V5Se4 (C2/m, No. 12) by DFT (r2SCAN) -> cell volume per atom 18.4 Å³/atom
ScCu2Zn (P63/mmc, No. 194) by DFT (r2SCAN) -> cell volume per atom 15.1 Å³/atom
K2BaSnTe4 (I-42m, No. 121) by r2SCAN+rVV10 -> cell volume per atom 36.8 Å³/atom
USnTe4 (P2/m, No. 10) by r2SCAN+rVV10 -> cell volume per atom 35.0 Å³/atom
Zn15BeO16 (Cm, No. 8) by DFT-LDA -> cell volume per atom 11.0 Å³/atom
CaMg2Bi2 (P-3m1) by DFT (r2SCAN) -> cell volume per atom 30.0 Å³/atom [measured: volume 29.76 Å³/atom (diffraction)]
Zn6Ti36CN23 (Cm, No. 8), spin-paired calculation by DFT (r2SCAN) -> cell volume per atom 11.3 Å³/atom
SrCa7Zr12O32 (Cm, No. 8) by DFT (r2SCAN) -> cell volume per atom 14.4 Å³/atom
InSnTe (R-3m) by DFT (r2SCAN) -> cell volume per atom 37.2 Å³/atom
ZrV2O7 (Pa-3) by DFT (r2SCAN) -> cell volume per atom 17.7 Å³/atom
NdVO4 (I41/amd) by hybrid DFT (HSE06) -> cell volume per atom 14.5 Å³/atom [measured: volume 14.39 Å³/atom (diffraction)]
LaRhO3 (Pnma) by DFT (r2SCAN) -> cell volume per atom 12.5 Å³/atom [measured: volume 12.43 Å³/atom (294 K, diffraction)]
Sr3PtZn2 (Pnma, No. 62) by DFT (r2SCAN) -> cell volume per atom 29.7 Å³/atom
CaAgZn (C2/m) by DFT (r2SCAN) -> cell volume per atom 21.8 Å³/atom
C6N4 (P21/c, No. 14) by r2SCAN+rVV10 -> cell volume per atom 14.9 Å³/atom
Rh2Ge (Pnma, No. 62) by DFT (r2SCAN) -> cell volume per atom 13.9 Å³/atom [measured: volume 13.73 Å³/atom (diffraction)]